DFT results

DFT (PBE) predicts that GaAlNSb in Pmc2₁ (remark: doubtful) has an average DOS within approximately ±0.2 eV of the Fermi level of 0.369 states/eV per atom.
DFT (PBEsol) predicts that a sheet of TiVO4 (+0.75% uniaxial strain in its plane, at right angles to a shortest lattice vector) has an average DOS within approximately ±0.2 eV of the Fermi level of 0.544 states/eV per atom, a spin polarization P close to the Fermi level of 99.79 %, a largest local spin magnetic moment μ_spin of 0.936 Bohr magnetons, an elastic strain energy of 0.517 meV atom⁻¹ and a uniaxial stress as force per unit width (positive for tension) of 1.061 N/m.
As measured, CoSi2 (Fm-3m) has a Young's modulus of 160 GPa, a C11 of 225 GPa (single crystal, 298 K, ultrasonic) and a C12 of 138 GPa (single crystal, 298 K, ultrasonic). DFT (PBEsol) gives fluorite-type CoSi₂ in Fm3̄m an average DOS within approximately ±0.2 eV of the Fermi level of 0.343 states/eV per atom, a Fermi velocity averaged over the Fermi surface of 7.461 10⁵ m/s, a G_VRH of 72.98 GPa, an E_Hill of 193.9 GPa, an elastic stiffness c11 of 258.3 GPa and an elastic stiffness c12 of 154.2 GPa.
WC gives W3Mo in P2/m (+4.5% shear strain between [001] and [010]) (remark: doubtful: the differences between the cells may be largely numerical noise or rounding) an average DOS within approximately ±0.2 eV of the Fermi level of 0.480 states/eV per atom and a Fermi velocity averaged over the Fermi surface of 7.460 10⁵ m/s.
DFT-LDA predicts that Ga₂Sb₂Se₃Te₃ in Cm (remark: doubtful) has an average DOS within approximately ±0.2 eV of the Fermi level of 0.154 states/eV per atom.
In experiments on FeS (P-62c), the ordered moment is 3.21 μB (for Fe). LDA (VWN) predicts that the iron sulfide FeS in Fm3̄m (remark: not the ground state) has an average DOS within approximately ±0.2 eV of the Fermi level of 1.523 states/eV per atom, a Fermi velocity averaged over the Fermi surface of 2.962 10⁵ m/s, a spin polarization P close to the Fermi level of -63.56 % and a largest local spin magnetic moment μ_spin of 2.330 Bohr magnetons.
Measurements on Ag (Fm-3m) find a shear modulus of 30.3 GPa (293 K, isotropic aggregate), a Young's modulus of 78 GPa (approximate) and a Poisson's ratio of 0.36 (polycrystal, 298 K). r2SCAN meta-GGA predicts that hcp Ag in P6₃/mmc (hexagonal close-packed starting structure) has an average DOS within approximately ±0.2 eV of the Fermi level of 0.268 states/eV per atom, a Fermi velocity averaged over the Fermi surface of 14.26 10⁵ m/s, a G_VRH of 31.01 GPa, an E_Hill of 84.82 GPa, an E − E_fcc of 4.69 meV atom⁻¹ and an isotropic Poisson ratio (VRH) of 0.368.
r2SCAN meta-GGA gives Mo3Fe3AlGe in Pm an average DOS within approximately ±0.2 eV of the Fermi level of 0.532 states/eV per atom, a spin polarization P close to the Fermi level of -9.63 % and a largest local spin magnetic moment μ_spin of 2.628 Bohr magnetons.